At the DFT (r2SCAN) level, ThSiO4 (I4_1/a, #88) shows a bulk modulus B0 of 205 GPa.
According to band alignment in G0W0 (on r²SCAN's bands), the (1 0 0) face of CsLiO (P2_1/c, #14) has a G0W0 ionization potential of the most stable surface of 3.22 eV and an electron affinity from one-shot GW of -1.40 eV.
According to DFT (r2SCAN), the (10-1) surface of Ca3Dy2O6 (C2/m) has a surface formation energy of 0.79 J m⁻².
According to DFT (r2SCAN), U2V2O11 (P2_1/c, #14) has a shear modulus μ of 21 GPa and a Young modulus of 55 GPa.
At the DFT (r2SCAN) level, GdCu6AlSb6F42 (P-1, #2) shows a formation energy from the elements of -2.43 eV per atom.
At the r²SCAN+rVV10 level, Ca3TeSe2 (P6_3/mmc, #194) shows a volume of 27.8 Å3/atom.
At the DFT (r2SCAN) level, PbSb2O6 (P-31m) shows a crystallographic density Dx of 6.85 g cm⁻³, a ΔE vs. competing phases of -82 meV per atom and an E_coh of 4.32 eV per atom.
According to DFT (r2SCAN), Ge2Ru3O10 (P2_1/c, #14) has a magnetic moment of 0.00 μB/atom.
At the DFT (r2SCAN) level, Ni2Ir (Immm) shows a maximum magnetic moment on an individual atom of 0.86 μB, a μ0M of 0.79 T, an absolute spin polarisation at the Fermi level of 24 % and a min(E_non-FM) − EFM of 55 meV per magnetic atom.
At the DFT (r2SCAN) level, K3BiSe4 (Pnma, #62) shows a shear modulus μ of 6 GPa and a Young modulus of 17 GPa.
According to r²SCAN+rVV10, Cs4ZnSe3 (P-1, #2) has a formation energy from the elements of -1.27 eV per atom.
According to DFT-PBEsol, Ti3V2Si3 (P6_3/mcm, #193) has a crystallographic density Dx of 4.89 g cm⁻³, a ΔE vs. competing phases of -29 meV per atom and a DOS at the Fermi level of 0.81 per eV per atom.
According to r²SCAN+U, MgNi2O4 (Cccm, #66) has a maximum magnetic moment on an individual atom of 1.67 μB, a μ0M of 0.00 T and a min(E_non-FM) − EFM of -85 meV per magnetic atom.
At the DFT (r2SCAN) level, AgSe (P63mc) shows a crystallographic density Dx of 6.05 g cm⁻³, a ΔE vs. competing phases of 194 meV per atom, an E_coh of 2.61 eV per atom and a DOS at the Fermi level of 0.85 per eV per atom.
According to DFT (r2SCAN), HfTi2Hg4 (I4mm, #107) has a crystallographic density Dx of 13.00 g cm⁻³, a ΔE vs. competing phases of 35 meV per atom, an E_coh of 2.58 eV per atom and a DOS at the Fermi level of 0.61 per eV per atom.
At the DFT (r2SCAN) level, boron subarsenide (B6As) shows a theoretical minimum direct band gap of 2.95 eV. Experiment gives B6As (R-3m) a smallest direct gap of 3.46 eV (film, room-temperature spectroscopic ellipsometry).